DFT results

r2SCAN predicts that YAl2N3 (Cmc2_1) (remark: without LO-TO splitting) has an ω_max(Γ) of 757 cm^-1. MACE-MPA-0 (machine-learned potential) gives Pt2CuSi (P4/mmm) (remark: without LO-TO splitting) an ω_max(Γ) of 264 cm^-1. PBEsol gives RuPt7 (Fm-3m) (remark: without LO-TO splitting) an ω_max(Γ) of 205 cm^-1. HSE06 predicts that Ni3Zn3Ga (R-3m) (remark: without LO-TO splitting) has an ω_max(Γ) of 277 cm^-1. r2SCAN+D3(BJ) predicts that Ga6Se5S (P3m1) (at 6 gigapascals) (remark: without LO-TO splitting) has an ω_max(Γ) of 355 cm^-1. HSE06 predicts that Cs2Na2HgAs2 (R-3m) (remark: without LO-TO splitting) has an ω_max(Γ) of 237 cm^-1. HSE06 gives Al4GeHfO10 (Amm2) (at 5 gigapascals) (remark: without LO-TO splitting) an ω_max(Γ) of 927 cm^-1. PET-OMAD-S (machine-learned potential) gives TiNb5In2 (I4/mmm) (remark: without LO-TO splitting) an ω_max(Γ) of 242 cm^-1. PET-OMat-S+D3(BJ) (machine-learned potential) predicts that Mg2ZnI6 (C2/m) (with the lattice vectors of Mg2CdI6) (remark: without LO-TO splitting) has an ω_max(Γ) of 244 cm^-1. BLYP gives wolframite-type MgMoO4 (remark: without LO-TO splitting) an ω_max(Γ) of 850 cm^-1. PET-MAD-S 1.6 (machine-learned potential) predicts that Hg3S2Se (Imm2) (with the lattice vectors of Cd3S2Se) (remark: without LO-TO splitting) has an ω_max(Γ) of 279 cm^-1. r2SCAN+D3(BJ) gives InAl2S3 (C2/m) (remark: without LO-TO splitting) an ω_max(Γ) of 484 cm^-1. r2SCAN predicts that NaLuPo2 (R-3m) (+2.4% axial strain along [11-20] at fixed cross-section) (remark: without LO-TO splitting) has an ω_max(Γ) of 143 cm^-1. Experiment gives unstrained SiO2 (rutile (stishovite), P42/mnm) a highest zone-centre phonon of 967 cm⁻¹ (Raman scattering). r2SCAN+D3(BJ)-ATM gives moganite (SiO2) (+1.5% isotropic strain within the (010) plane) (remark: without LO-TO splitting) an ω_max(Γ) of 1203 cm^-1. MACE-MPA-0 (machine-learned potential) gives TiSi3C4 (Cm) (remark: without LO-TO splitting) an ω_max(Γ) of 680 cm^-1. HSE12s predicts that ScCd2 (P6/mmm) (with the lattice vectors of ScZn2) (remark: without LO-TO splitting) has an ω_max(Γ) of 263 cm^-1. MACE-MPA-0 (machine-learned potential) predicts that Al2In2PAsSb2 (Fmm2) (remark: without LO-TO splitting) has an ω_max(Γ) of 361 cm^-1. HSE06 gives Au2AgIn2Sn (P-4m2) (-2.25% isotropic strain within the (001) plane) (remark: without LO-TO splitting) an ω_max(Γ) of 150 cm^-1. r2SCAN predicts that half-Heusler ZrRhBi (biaxially strained by +2% in the (001) plane, cell otherwise fixed) (remark: without LO-TO splitting) has an ω_max(Γ) of 178 cm^-1. PBEsol predicts that Cd3Be3S2Se4 (P3m1) (remark: without LO-TO splitting) has an ω_max(Γ) of 594 cm^-1. PET-MAD-S 1.6 (machine-learned potential) predicts that Cs2Sn2BrCl5 (Cm) (remark: without LO-TO splitting) has an ω_max(Γ) of 261 cm^-1. GAM gives CrSn4 (Im-3m) (remark: without LO-TO splitting) an ω_max(Γ) of 215 cm^-1. PBEsol gives Fe7Pt (Im-3m) (with the lattice vectors of Fe7Ni) (remark: without LO-TO splitting) an ω_max(Γ) of 374 cm^-1. PET-OMAD-S (machine-learned potential) gives Ta2InC (R3m) (remark: without LO-TO splitting) an ω_max(Γ) of 670 cm^-1.